DFT results

In the lab, As2Te3 (C2/m) shows a band gap of 0.46 eV (alpha, monoclinic). At the PBE+D4 level, As2Te3 [C2/m] shows a calculated bandgap of 0.22 eV.